formula	symmetry	case	method	remark	result	experiment
Te-I	-	+0.75% uniaxial strain along [11-20]	r2SCAN+D3(BJ)	-	average volume per atom 34.3 Å3/atom	unstrained Te (P3221): volume 33.77 Å³/atom (diffraction)
LiInOTe	Pmm2, No. 25	-2.25% biaxial strain in the (001) plane, other dimensions held	DFT (PBE)	-	average distance from each atom to its closest neighbor 2.285 angstrom	-
PbSi4CGe4	R3m	-	LDA+SOC	-	N(E) within ~0.2 eV of E_F 0.232 states/eV per atom	-
L10 CoPt	P4/mmm	-	DFT (PBEsol)	-	average volume per atom 13.0 Å3/atom	volume 13.34 Å³/atom (diffraction)
SiC	P3m1, No. 156	-	DFT (PBEsol)	-	enthalpy of formation -0.27 eV per atom	SiC (3C, F-43m): formation enthalpy -62.7 kJ/mol (298 K)
Hf3TaN4	R-3m, No. 166	-	PET-OMat-S (machine-learned potential)	-	enthalpy of formation -1.59 eV per atom	-
Y2InN3	P-3m1, No. 164	on the lattice of Sc2InN3	DFT (PBEsol)	-	K_0 334 GPa	-
Si2CGe	P-6m2, No. 187	-	r2SCAN+rVV10	-	enthalpy of formation 1.26 eV per atom	-
Na2PF	P3, No. 143	+1.5% uniaxial strain along [0001]	DFT (PBEsol)	-	lattice constant a 6.507 angstrom; length of lattice vector c 6.113 angstrom; D_calc 2.132 g/cm³; average distance from each atom to its closest neighbor 2.186 angstrom; shortest center-to-vertex distance in the P coordination polyhedron 1.901 angstrom; distance from phosphorus to the furthest atom in its first coordination sphere 2.078 angstrom	-
Fe2As	P4/nmm	-	LAK	-	N(E) within ~0.4 eV of E_F 0.637 states/eV per atom; highest spin magnetic moment among all atomic sites 2.687 μ_B	ordered moment 2.05 μB (for Fe, 290 K, Fe II site)
ordered Hf0.75Ti0.25O2	P-4m2, No. 115	-	DFT (PBEsol)	-	enthalpy of formation -3.46 eV per atom	-
ordered GeS0.25Se0.5Te0.25	Pm, No. 6	-	rev-vdW-DF2	-	lowest optical-branch frequency at the BZ center (negative for an imaginary mode) 32.11 cm⁻¹	-
Si3CGe2	Imm2	+1.5% biaxial strain in the (001) plane	DFT (PBEsol)	-	distance from carbon to the furthest atom in its first coordination sphere 2.066 angstrom; strain perpendicular to the (001) plane -1.284 %	-
ordered Ta0.5Nb0.5As0.25P0.75	C2, No. 5	-	LAK	doubtful	N(E) within ~0.2 eV of E_F 0.087 states/eV per atom	-
orthorhombic SiSe2	Ibam	+1.5% biaxial strain in the (001) plane	r2SCAN+D3(BJ)	-	m_e* 0.74 m_0	-
CaYPS	P4/mmm, No. 123	-	TPSS	-	N(E) within ~0.2 eV of E_F 0.020 states/eV per atom	-
ordered Sn0.5Ge0.5	I-4m2, No. 119	+3.6% uniaxial strain along [110]	SCAN	-	calculated bandgap energy 0.00 eV	-
Al2S3	P-3m1, No. 164	on the lattice of Al2Se3	PBEsol+D3(BJ)	-	calculated bandgap energy 0.90 eV	unstrained Al2S3 (α, P61): band gap 4.1 eV (300 K)
Cd2ZrTiO6	R3	-	mBJ	-	calculated bandgap energy 3.56 eV	-
GeSe	-	sheet, +2% biaxial strain in its plane	PET-OMAD-S (machine-learned potential)	-	lowest optical-branch frequency at the BZ center (negative for an imaginary mode) 73.94 cm⁻¹	-
In3B4N7	Cm, No. 8	at 2 GPa	r2SCAN+rVV10	-	lattice constant a 7.780 angstrom; unit cell dimension b 6.147 angstrom; length of lattice vector c 7.744 angstrom; D_calc 5.006 g/cm³; average distance from each atom to its closest neighbor 1.570 angstrom	-
α-Ti	-	-	DFT (PBE)	-	K_0 112 GPa	bulk modulus 105 GPa
PtAuNi2Si2	P3m1, No. 156	-	PET-OMat-S (machine-learned potential)	-	enthalpy of formation -0.31 eV per atom	-
MgCd5S3Te3	Pm	+3.6% biaxial strain in the (001) plane	PET-OMat-S (machine-learned potential)	-	average volume per atom 31.6 Å3/atom	-